Calculated properties

Crystal	Space group	Case	Method	Atomic volume [Å³ per atom]	measured
La2Rh4FeAs3	P-4m2	-	PBEsol	17.7	-
PSiTe2Y4	No. 74	-	HSE06	26.5	-
GaVZn	No. 194	at 1.5 gigapascals	PBEsol	13.7	-
Ni9Sb2Zn	No. 123	-	PBEsol	11.9	-
Be2S5Zn3	No. 160	+2.4% uniaxial deformation along [0001]	HSE06	17.9	-
Mg2S4Sn	No. 121	-	PBEsol	24.9	-
BaAgAl3	I4mm	-	PET-OMat-S (machine-learned potential)	23.8	-
GaN2NiZr4	No. 187	-1.5% biaxial strain parallel to (0001)	PBEsol	14.9	-
BiIn2Te	No. 123	-	r²SCAN+SOC	30.7	-
Au4CdO8Zn	No. 216	-	r2SCAN	13.6	-
AsF6Na2Rb	No. 225	-	PET-MAD-S 1.6 (machine-learned potential)	19.5	-
LaTiO3	P63/mmc	-	PBEsol	14.0	LaTiO3 (Pm-3m): volume 12.05 Å³/atom (diffraction)
Sc4In2GaN7	I4mm	+0.8% uniaxial strain along [001]	PBEsol	11.5	-
GeSi5	P-3m1	+2% uniaxial strain along [0001]	GFN1-xTB (tight binding)	22.5	-
IrOSr6	No. 162	+0.8% uniaxial deformation along [0001]	HISS	40.8	-
Sc4PdPt2Ga	R-3m	-	r2SCAN	18.0	-
Co3RuSi8	No. 65	-	GFN1-xTB (tight binding)	14.4	-
CoTi2Te4	C2/m	-	N12	20.6	-
Pt9RuW2	No. 123	-	HISS	14.9	-
Se10SnTi4	No. 164	-	rev-vdW-DF2	22.5	-
B3CsS5	No. 1	+3% uniaxial deformation along [100]	PBEsol	23.2	-
Al2O11Si3Sn	No. 1	-	MACE-MPA-0+D3(BJ) (machine-learned potential)	13.7	-
CO2	No. 60	-2.25% biaxial strain parallel to (100)	PET-MAD-S 1.6+D3(BJ) (machine-learned potential)	14.1	unstrained CO2 (Pa-3): volume 14.82 Å³/atom (150 K, diffraction)
BaAs2O4	R-3m	-	HSE06+D3	17.0	-
Ag2CdSSnTe3	No. 9	-	PBEsol	30.2	-
Br3In2Na	No. 15	C2 ordering, 56% unlike pairs	r2SCAN	32.8	-
VPtSe2Te2	P-6m2	-	rev-vdW-DF2	23.0	-
MoNi4	No. 87	-2% biaxial strain parallel to (110)	r2SCAN	11.1	unstrained MoNi4 (I4/m): volume 11.66 Å³/atom (diffraction)
hexagonal B2Nb	-	-	SG4	9.1	-
AgW	No. 221	-	MACE-MPA-0 (machine-learned potential)	16.7	-
fcc Kr	-	-	HSE06+D3	55.6	-
PoSe2	No. 166	-	rev-vdW-DF2	29.3	-